Simulation summary

Calculations on a nanosheet of vanadium nickel telluride (VNi3Te8) (C2/m, monoclinic) (1 ML) with r2SCAN+rVV10 yield an E_vac − EF of 4.88 eV.
With DFT (LDA), we obtain for a nanosheet of strontium hafnium telluride (SrHfTe6) (Amm2, orthorhombic) (2 ML) (remark: doubtful) an E_vac − EF of 4.70 eV.
With DFT (LDA), we obtain for the (0001) surface plane of ordered Sn0.5Ge0.5 (P-6m2, hexagonal) (21.1-Å-thick slab passivated with hydrogen) an E_vac − EF of 4.47 eV.
With DFT-PBEsol, we obtain for the (11-20) surface plane of PtCuAl3 intermetallic (P3m1, trigonal) (8.5 Å slab) an E_vac − EF of 4.72 eV.
With PBE+D3(BJ), we obtain for a nanosheet of WSeTe (R3m, rhombohedral) (4 ML) (remark: doubtful) an E_vac − EF of 3.14 eV.
With DFT-PBE, we obtain for the (010) surface plane of titanium silicide (TiSi) (Cmmm, orthorhombic) (4.1 Å slab) an E_vac − EF of 3.67 eV.
Calculations on the (110) surface plane of rock-salt ZrN (Fm-3m, cubic) (6.5 Å slab) with optB88-vdW yield an E_vac − EF of 3.29 eV. Measurements on ZrN (Fm-3m) find a work function of 3.9 eV.
With PBE+rVV10L, we obtain for the (110) surface plane of IrCuAl2 intermetallic (Cmme, orthorhombic) (10.8 Å slab) an E_vac − EF of 4.80 eV.
Calculations on P substituting for S (P_S) (site 3 of 5) in a sheet of HfSn2S5Se (6.67% P substitution) with DFT-r2SCAN (remark: doubtful) yield an E_vac − EF of 6.50 eV.
Calculations on the (010) surface plane of beta-ZrSi (Cmcm, orthorhombic) (9.9 Å slab) with DFT (LDA) yield an E_vac − EF of 3.48 eV.
Calculations on the (001) surface plane of Ag2Al3 intermetallic (C2/m, monoclinic) (5.0 Å slab) with DFT-PBE yield an E_vac − EF of 4.25 eV.
Calculations on the (001) surface plane of tantalum titanium carbide (Ta2TiC3) (Immm, orthorhombic) (18.7 Å slab) with DFT (LDA) yield an E_vac − EF of 4.34 eV.
Calculations on the (110) surface plane of ordered Hf0.5Ti0.5Si (P2_1/m, monoclinic) (12.0 Å slab) with DFT-PBE yield an E_vac − EF of 3.35 eV.
With DFT-PBEsol, we obtain for the (101) surface plane of CuAl2-type Zr2Ni (10.2 Å slab) an E_vac − EF of 3.61 eV.
With DFT-PBE, we obtain for the (001) surface plane of iridium palladium nickel germanide (IrPd2NiGe2) (P-4m2, tetragonal) (19.3 Å slab) an E_vac − EF of 4.68 eV.
With DFT-r2SCAN, we obtain for a (0001) film of Ru (about 9 Å thick, with Rh for the outermost Ru) an E_vac − EF of 5.10 eV.
Calculations on the (001) surface plane of MgPb intermetallic (Pmma, orthorhombic) (21.4 Å slab) with DFT (LDA) yield an E_vac − EF of 3.79 eV.
Calculations on the (010) surface plane of hafnium tantalum niobium carbide (HfTa2Nb2C5) (Imm2, orthorhombic) (4.5 Å slab) with DFT-r2SCAN yield an E_vac − EF of 3.11 eV.
Calculations on a nanosheet of VPtSSe3 (Pm, monoclinic) (2 ML) with PBE+D3(BJ) yield an E_vac − EF of 4.66 eV.
With DFT-PBE, we obtain for the (111) surface plane of awaruite (Ni3Fe) (4.1 Å slab) an E_vac − EF of 4.94 eV.
With DFT (LDA), we obtain for the (001) surface plane of Pt2Ni3Cu intermetallic (P2/m, monoclinic) (12.5 Å slab) an E_vac − EF of 5.79 eV.
With DFT-PBE, we obtain for the (110) surface plane of FeCoNiAl intermetallic (P4mm, tetragonal) (8.1 Å slab) an E_vac − EF of 4.67 eV.
With DFT-PBE, we obtain for the (100) surface of NiSi2 (I4/mcm) (11.0 Å film) an E_vac − EF of 4.92 eV. Measurements on NiSi2 (Fm-3m) find a work function of 5.03 eV.
Calculations on the (11-20) surface plane of TiWCP (R3m, rhombohedral) (9.4 Å slab) with DFT-PBEsol yield an E_vac − EF of 4.39 eV.
Calculations on a nanosheet of tantalum palladium sulfide (Ta2PdS6) (C2/m, monoclinic) (1 ML) with DFT (LDA) yield an E_vac − EF of 5.80 eV.
Calculations on the (11-20) surface of PtNiSi (P3m1) (3.9 Å film) with DFT-PBE yield an E_vac − EF of 4.98 eV.
With DFT-PBEsol, we obtain for a (001) film of PtAl (about 7 Å thick) an E_vac − EF of 4.61 eV.
Calculations on the (001) surface plane of Au2AgSn intermetallic (Cmcm, orthorhombic) (9.8 Å slab) with DFT-r2SCAN yield an E_vac − EF of 4.56 eV.
Calculations on the (111) surface of Rh (Fm-3m) (6.5 Å film) with DFT-r2SCAN yield an E_vac − EF of 5.01 eV. Measurements on the (111) surface of Rh (Fm-3m) find a work function of 5.6 eV ((111) face).
With DFT-r2SCAN, we obtain for the (001) surface plane of K2NiF4-type Cs2AgF4 (I4/mmm, tetragonal) (7.4 Å slab) an E_vac − EF of 4.33 eV.
Calculations on the (001) surface plane of cobalt nickel silicide (CoNiSi2) (P2_1, monoclinic) (4.4 Å slab) with DFT-PBEsol yield an E_vac − EF of 4.81 eV.
With DFT-PBEsol, we obtain for the (11-20) surface plane of CoCu intermetallic (P-6m2, hexagonal) (8.6 Å slab) an E_vac − EF of 4.59 eV.